RbTlPdF3Br [Pm] / GAM / cell volume per atom: 24.1 A^3/atom
Mg2CdZn3O6 [P3m1], +1.6% biaxial strain in the (10-10) plane / r2SCAN meta-GGA / cell volume per atom: 10.3 A^3/atom
YAu5 [F-43m] / HSEsol / cell volume per atom: 18.9 A^3/atom
Mg3BeAs2O [P4/mmm] / MACE-MPA-0 (machine-learned potential) / cell volume per atom: 18.5 A^3/atom
Cs2RbZn3H9 [R-3m] / HSE06 hybrid DFT / cell volume per atom: 14.6 A^3/atom
SiRu2O6 [P-31m] / r2SCAN meta-GGA / cell volume per atom: 9.1 A^3/atom
RbLiO [F-43m] / SevenNet-0 (machine-learned potential) / cell volume per atom: 19.1 A^3/atom; vs experimental value: RbLiO (Pnma): volume = 17.11 Å³/atom (diffraction)
BaCdGa2Al [I-4m2] / DFT-LDA / cell volume per atom: 22.2 A^3/atom
Ti3Sn [Cmcm] / PET-OMAD-S (machine-learned potential) / cell volume per atom: 17.3 A^3/atom
TaMo3Se7Te [P3m1], P = 1.5 GPa / BEEF-vdW / cell volume per atom: 21.7 A^3/atom
Cu2NiSnO4 [P2/m] / revPBE0 / cell volume per atom: 12.4 A^3/atom
Cd2Mg3S2Te3 [R3m], -1% biaxial strain parallel to (0001) / r2SCAN meta-GGA / cell volume per atom: 29.6 A^3/atom
TiPt2S2Se4 [P3m1], P = 1 GPa / BEEF-vdW / cell volume per atom: 21.9 A^3/atom
Sc3RhZn2 [P4/mmm] / GGA-PBEsol / cell volume per atom: 17.4 A^3/atom
HgPb3Se3Te [R3m], P = 6 GPa / GGA-PBEsol / cell volume per atom: 24.1 A^3/atom
MgZn4Se2Te3 [R3m], +1% strain applied along the [1-100] axis / HSE06 hybrid DFT / cell volume per atom: 27.6 A^3/atom
cadmium germanium nitride [I-42d] / r2SCAN meta-GGA / cell volume per atom: 13.0 A^3/atom
wurtzite CdS [P63mc], -2% uniaxial strain along [11-20] / vdW-DF-C09 / cell volume per atom: 25.1 A^3/atom; vs experimental value: unstrained CdS (P63mc): volume = 25.12 Å³/atom (diffraction)
Ti4N3 [Cmmm], -1.5% strain applied along the [010] axis / HSEsol / cell volume per atom: 10.3 A^3/atom
Cd2GeSe4 [I-42m], +2.4% biaxial strain parallel to (001) / GGA-PBEsol / cell volume per atom: 28.0 A^3/atom
rock-salt SnTe [Fm-3m], +1% uniaxial strain along [110] / HSE06 hybrid DFT / cell volume per atom: 32.9 A^3/atom; vs experimental value: unstrained SnTe (Fm-3m): volume = 31.11 Å³/atom (diffraction)
ordered Si0.5Ge0.5 [R-3m], -0.75% biaxial strain parallel to (0001) / GFN1-xTB (tight binding) / cell volume per atom: 22.8 A^3/atom
Y3Zn2Ga [C2/m] / SOGGA11 / cell volume per atom: 24.2 A^3/atom
SrAg2SiS4 [I222] / r2SCAN meta-GGA / cell volume per atom: 22.0 A^3/atom
V6Mo [R-3], -1.5% biaxial strain in the (0001) plane / r2SCAN meta-GGA / cell volume per atom: 13.5 A^3/atom
SnGe4Se4Te [R3m], +0.75% biaxial strain parallel to (0001) / DFT-LDA / cell volume per atom: 23.4 A^3/atom
ZnBiI [Cmcm], -0.8% uniaxial strain along [001] / DFT-LDA / cell volume per atom: 34.1 A^3/atom
NbZn2Al [P4/mmm] / HISS+SOC / cell volume per atom: 15.0 A^3/atom
Y2Zn [I4/mcm] / MACE-MPA-0 (machine-learned potential) / cell volume per atom: 26.7 A^3/atom
IrCu3 [Pmmm] / PET-OMAD-S (machine-learned potential) / cell volume per atom: 12.2 A^3/atom
moganite (silicon(IV) oxide) [C2/c], +1% biaxial strain parallel to (010) / MACE-MPA-0 (machine-learned potential) / cell volume per atom: 14.0 A^3/atom; vs experimental value: unstrained SiO2 (C2/c): volume = 12.67 Å³/atom (298 K, diffraction)
Cu2ZnSiSSe3 [Cm], +1.6% biaxial strain parallel to (001) / PET-OMat-S+D3(BJ) (machine-learned potential) / cell volume per atom: 20.2 A^3/atom